1. rhombohedral YScAl₂N₄ (R3̄m): WC (remark: doubtful: it includes the strain energy of another functional's geometry) ΔHf -1.49 eV atom⁻¹
2. TiO2 (P3121), -1% uniaxial strain along [0001]: LDA calculated bandgap 3.23 eV; vs expt.: unstrained TiO2 (phase not stated): band gap 3.0 eV (bulk)
3. trigonal GeSi₂C₂Sn (P3m1): MACE-MPA-0 (machine-learned potential) ΔHf 0.41 eV atom⁻¹
4. K2NiF4-type Sr₂MoO₄: PET-OMat-S (machine-learned potential) volume per atom 14.9 Å³ per atom
5. FeSi-type RuSi (P213), -1.5% biaxial strain in the (001) plane: GW (G₀W₀@PBE) (remark: doubtful: the step to a band edge, which was taken from another method's bands, may not hold here) calculated bandgap 0.28 eV; vs expt.: unstrained RuSi (P213): band gap 0.31 eV (activated resistivity)
6. monoclinic Ga₂AlN₃ (Cm), (001) in-plane biaxial strain of -0.75%: MACE-MPA-0 (machine-learned potential) volume per atom 11.2 Å³ per atom
7. monoclinic GaIn₂BP₄ (Pm), under +1.5% shear between [010] and [001]: PBE calculated direct band gap 0.209 eV
8. defect chalcopyrite HgGa2S4 (I-4): HSE06@PBE calculated direct band gap 2.431 eV; vs expt.: smallest direct gap 2.84 eV (thiogallate, 300 K, optical)
9. trigonal CoSnN₂ (P3m1): PET-OMat-S (machine-learned potential) lowest ω_opt(Γ) (< 0 if imaginary) 79.35 cm⁻¹
10. SnIn2Te4, sheet: PET-OMat-S (machine-learned potential) (remark: without LO-TO splitting) highest Γ-point phonon frequency 146 cm⁻¹
11. β-gallium monosulfide, (0001) in-plane biaxial strain of -2.25%: MACE-MPA-0+D3(BJ) (machine-learned potential) lowest ω_opt(Γ) (< 0 if imaginary) 24.23 cm⁻¹
12. CaPbTi2O6 (P4/mmm), at 8 GPa: PBE0 calculated bandgap 3.34 eV
13. Ga3AlO6 (R3): PBEsol static εr 13.8
14. trigonal Ga₂TeSe (P3̄m1), (0001) in-plane biaxial strain of -2%: PBE+D3(BJ) lattice strain perpendicular to the (0001) planes 1.107 %
15. crednerite (CuMnO₂), under uniaxial strain of +1.5% in the [010] direction, other dimensions fixed: PBEsol largest on-site spin moment 3.231 μ_B, elastic strain energy 1.404 meV atom⁻¹; vs expt.: unstrained CuMnO2 (C2/m): ordered moment 3.03 μB (for Mn, 4 K, neutron powder diffraction)
16. monoclinic AlB₂N₃ (Cm), +2.4% biaxial strain parallel to (001), zero out-of-plane strain: rev-vdW-DF2 mean NN distance 1.550 Å, shortest Al–X distance (X in the first shell) 1.874 Å, longest Al–X distance (X = first-shell neighbor) 2.025 Å
17. hexagonal Sr₃CrN₃ (P6₃/m): vdW-DF-cx electronic density of states near the Fermi level (within about 0.4 eV) 0.275 states/eV per atom
18. L12 Cu₃Pt: PBE electronic density of states near the Fermi level (within about 0.2 eV) 0.435 states/eV per atom
19. orthorhombic lanthanum scandium oxide (Pnma), (001) in-plane biaxial strain of +1%: PBEsol unit-cell edge length a 5.831 Å, length of lattice vector b 8.127 Å, c-axis lattice parameter 5.594 Å, crystal density 5.809 g/cm3, mean NN distance 2.152 Å, shortest Sc–X distance (X in the first shell) 2.092 Å; vs expt.: LaScO3 (Pnma): a = 5.794, b = 8.095, c = 5.678 Å (295 K, on the paper's own axes); unstrained LaScO3 (perovskite, Pnma): density 5.786 g/cm³ (from unit-cell volume)
20. tetragonal B₁₂PbSn (P4/mmm), at p = 3 GPa: MACE-MPA-0 (machine-learned potential) volume per atom 10.2 Å³ per atom
21. rhombohedral Al₄NPAs₂ (R3m): MACE-MPA-0 (machine-learned potential) bulk modulus 86 GPa
22. tetragonal Sr₂CuO₂I₂ (I4/mmm), [110] axis strained uniaxially by -0.8%: PBE+D3(BJ) average lateral strain 0.259 %
23. orthorhombic HfNbCo₂Si₂ (Pmc2₁): SevenNet-0 (machine-learned potential) (remark: without LO-TO splitting) highest Γ-point phonon frequency 379 cm⁻¹
24. monoclinic Co₂RhO₄ (Cm): PBE+U net magnetization 0.71 μB/atom
25. cubic CaLaCo₂O₆ (Fm3̄m): r2SCAN calculated bandgap 0.00 eV
26. GaAlBN3 (Cm), at 8 GPa: r2SCAN calculated bandgap 1.92 eV
27. orthorhombic InAlAsSb (Pmm2): PET-OMat-S (machine-learned potential) θD from the mean sound velocity 251.8 K
28. tetragonal Re₃MoO₁₂ (P4/mmm): PET-MAD-S 1.6 (machine-learned potential) (remark: without LO-TO splitting) highest Γ-point phonon frequency 1049 cm⁻¹
29. wurtzite zinc telluride (P6₃mc): MACE-MPA-0 (machine-learned potential) volume per atom 29.9 Å³ per atom; vs expt.: volume 27.59 Å³/atom (diffraction)
30. rhombohedral InBSb₂ (R3m): r2SCAN electronic density of states near the Fermi level (within about 0.2 eV) 0.154 states/eV per atom
31. tetragonal TiNb₂N₃ (I4/mmm), [110] axis strained uniaxially by +2%: PBE electronic density of states near the Fermi level (within about 0.2 eV) 0.487 states/eV per atom, elastic strain energy 7.404 meV atom⁻¹, σ_uniaxial (tensile > 0) 10.78 GPa
32. tetragonal NbTaC₂ (P4/mmm): PBE ΔHf -0.65 eV atom⁻¹